Calculated properties

Task: estimate the r2SCAN meta-GGA result for CoNi3 [R-3m] (remark: without LO-TO splitting).
Answer: top zone-centre optical mode 302 cm-1

Q: What does PET-OMat-S (machine-learned potential) give for SnMoO4 [I41md] (remark: not the ground state; without LO-TO splitting)?
A: The top zone-centre optical mode is 694 cm-1.
When SnMoO4 (P213) is measured, the highest zone-centre phonon is 911 cm⁻¹ (nanostructure, Raman).

Task: estimate the PET-MAD-S 1.6 (machine-learned potential) result for Zr8Cu [I4/mmm] (remark: doubtful: it relaxed to a cell whose proportions differ from the given one's by over 8%; without LO-TO splitting).
Answer: top zone-centre optical mode 182 cm-1

Q: What does DFT (PBEsol) give for Li2CaAg2P2 [R-3m] (remark: without LO-TO splitting)?
A: The top zone-centre optical mode is 390 cm-1.

Task: estimate the SevenNet-0 (machine-learned potential) result for HfSbTe [Immm] (remark: doubtful: it relaxed to a cell whose proportions differ from the given one's by over 8%; without LO-TO splitting).
Answer: top zone-centre optical mode 199 cm-1

Task: estimate the PET-MAD-S 1.6 (machine-learned potential) result for Ti4ZnGeC2 [P-6m2] (remark: without LO-TO splitting).
Answer: top zone-centre optical mode 635 cm-1

Q: What does PET-OMat-S+D3(BJ) (machine-learned potential) give for Zr2TiS4Se2 [Cm] (remark: without LO-TO splitting)?
A: The top zone-centre optical mode is 336 cm-1.

Task: estimate the rVV10 result for Sb2SSe2 [R3m] (remark: without LO-TO splitting).
Answer: top zone-centre optical mode 235 cm-1

Task: estimate the PET-OMat-S (machine-learned potential) result for KLiZnTe2 [I-4m2] (remark: without LO-TO splitting).
Answer: top zone-centre optical mode 322 cm-1

Q: What does PET-OMat-S (machine-learned potential) give for Au3Bi5Sb [P31m] (remark: without LO-TO splitting)?
A: The top zone-centre optical mode is 141 cm-1.

Q: What does DFT (PBEsol) give for Mg8Ga [I4/mmm] (remark: without LO-TO splitting)?
A: The top zone-centre optical mode is 248 cm-1.

Q: What does PET-OMat-S (machine-learned potential) give for CaPtGe [P213] (remark: without LO-TO splitting)?
A: The top zone-centre optical mode is 253 cm-1.